DFT results

| Compound | Space group | Method | Cell volume per atom [Å³ per atom] | expt. |
|---|---|---|---|---|
| tetragonal Y2Ni4PdAs3 | P-4m2 | r²SCAN | 15.8 | - |
| trigonal Sr3Ti2RuO9 | P-3m1 | r²SCAN | 12.0 | - |
| ScCoIn | Pnma | r²SCAN | 18.3 | - |
| tetragonal La2Ag3GaAl4 | P-4m2 | r²SCAN | 21.1 | - |
| monoclinic Rb3TlBi2Se6 | C2/m | r2SCAN+rVV10 | 31.2 | - |
| hexagonal Zr4InSnN2 | P-6m2 | r²SCAN | 17.4 | - |
| C13H13BrN2O4 | P-1 | r2SCAN+rVV10 | 9.5 | - |
| tetragonal ZrMnCuSi2 | I-4m2 | r²SCAN | 14.6 | - |
| orthorhombic Y2GeSi2 | Immm | r²SCAN | 20.7 | - |
| double perovskite Ca2GaNbO6 | - | r²SCAN | 11.5 | - |
| tetragonal VNi4P2 | P42/mnm | r²SCAN | 11.5 | - |
| monoclinic Ni3RuB2 | C2/m | r²SCAN | 9.3 | - |
| rhombohedral LaCo2Cu | R3m | r²SCAN | 18.1 | - |
| Cs3NaAg2P2 | Pm | r2SCAN+rVV10 | 32.1 | - |
| triclinic CsAuI4O12 | P-1 | r²SCAN | 17.3 | volume = 17.04 Å³/atom (293 K, diffraction) |
| tetragonal CaPb4Te5 | I4/mmm | r2SCAN+rVV10 | 33.9 | - |
| monoclinic Ti4Zn5Ga2 | P2/m | r²SCAN | 15.4 | - |
| monoclinic HfZr6In5 | P2/m | r²SCAN | 22.1 | - |
| orthorhombic Ca4AuSnN2 | Amm2 | r²SCAN | 21.0 | - |
| monoclinic La4SnPS2 | P2/m | r2SCAN+rVV10 | 28.5 | - |
| orthorhombic Ga3PSe3 | Pmn21 | r²SCAN | 23.7 | - |
| trigonal Pd4Cu3Zn2 | P-3m1 | r²SCAN | 13.4 | - |
| rhombohedral Ba2SrMg9 | R-3m | r²SCAN | 31.1 | - |
| Γ-Fe4Zn9 | - | r²SCAN | 13.5 | - |